Computed values

At the RPBE level, a (1 0 0)-oriented In₃N surface (Imm2) shows an E_ads(O) from RPBE of 0.61 eV, a RPBE-calculated adsorption energy E_ads for CO of -0.01 eV and an E_ads(O) − E_ads(CO) (RPBE) of 0.63 eV.
At the r2SCAN+U level, Y₁₁W₁₂SbO₄₈ (Cm) shows an average volume per atom of 13 Å3/atom.
At the r2SCAN meta-GGA level, TlBaBiTeO₆ (F4̄3m) shows a B0 of 129 GPa.
According to HSE06 hybrid DFT, CaScAl₃O₇ (Cc) has a computed bandgap energy of 6.2 eV.
At the r2SCAN+rVV10 level, TlRhO₂(OH)₂ (Pc) shows an average volume per atom of 11 Å3/atom.
According to G₀W₀@r2SCAN, CsLa2PS2 (P63/mmc) has a computed Eg^QP (G₀W₀) of 1.93 eV.
At the r2SCAN+rVV10 level, a (0 0 1)-oriented Cd₂(SH)SBr surface (P2₁/m) shows an ionisation energy I at the semilocal level of 7.10 eV and a semilocal EA of 4.82 eV.
According to GGA-PBEsol, gadolinium metaborate (GdB₃O₆) (R3) has a ΔE(f → empty bands) in the Hubbard-I limit of 10.60 eV.
According to evGW0, ordered InAs₀.₆P₀.₄ (C2) has a computed bandgap energy of 0.7 eV. As measured, InAs0.6P0.4 (alloy, F-43m) has a band gap of 0.79 eV (film, 77 K, photoluminescence).
According to r2SCAN meta-GGA, NaYNiGa₃ (I4̄m2) has a magnetization M of 0.0 μB per atom.
According to r2SCANh, Lu11CuTa4O28 (P1) has a computed bandgap energy of 1.9 eV.
At the r2SCAN (on a learned potential's structures, which DFT didn't relax again where its forces were small, with any size correction from that potential's own relaxations) level, scheelite lutetium vanadate (ion: O, by: vacancy, directions: 3) shows an oxygen vacancy migration energy for three-dimensional diffusion of 1.08 eV.
According to HSE06 hybrid DFT, Ag2GeO3 (Cmc21) has a computed smallest direct gap of 1.52 eV and a computed Eg^SOC of 1.13 eV. In experiments on Ag2GeO3 (phase not stated), the band gap is 1.8 eV.
At the r2SCAN+U level, CePO4 (P21/c) (remark: the magnetic order is undecided) shows a magnetization M of 0.2 μB per atom.
According to r2SCAN+rVV10, Pb₂MoO₄(SO₄) (I4̄) has a hole self-trapping energy of 0.32 eV and a single-particle level of the hole polaron measured from the VBM of 1.26 eV.
At the HSE06 hybrid DFT level, MgRuN₂ (I4̄2d) shows an E_form of 0.0 eV atom⁻¹.
At the r2SCAN meta-GGA level, a (1 1 0)-oriented SrCa₂O₃ surface (I4/mmm) shows an E_surf of 0.6 J/m².
According to r2SCAN, Reuss's bound at 300 K, Ba₃Y₂O₆ (R3̄c) has a bulk modulus in the Reuss approximation at T = 300 K from the r2SCAN meta-GGA of 73.7 GPa.
According to HSE06 hybrid DFT, Ge₃Te₂O₁₂ (P2₁/c) has a magnetization M of 0.0 μB per atom.
At the HSE06 with spin-orbit coupling where it matters, at 300 K level, In4(P2O7)3 (C2) (carriers: electrons) shows an electron density-of-states effective mass (HSE06) of 0.48 m₀.
According to r2SCAN+rVV10, Y3ScSb4 (Pm-3m) has an average volume per atom of 29 Å3/atom.
At the r2SCAN meta-GGA level, Cs2GaAlTi2O8 (P21) shows an elastic shear modulus of 18 GPa and a tensile modulus of 47 GPa.
According to r2SCAN meta-GGA, Ba4CoTa2NbO12 (R-3m) has a D_calc of 7.59 g/cm^3, a signed distance to the hull of all other phases (positive above) of 44 meV/atom, a cohesive energy per atom of 6.53 eV atom⁻¹ and a density of states at the Fermi level of 0.18 per eV per atom.
At the r2SCAN meta-GGA level, norbergite-type Al₃BO₆ shows a D_calc of 3.77 g/cm^3, a signed distance to the hull of all other phases (positive above) of 15 meV/atom and a cohesive energy per atom of 6.53 eV atom⁻¹.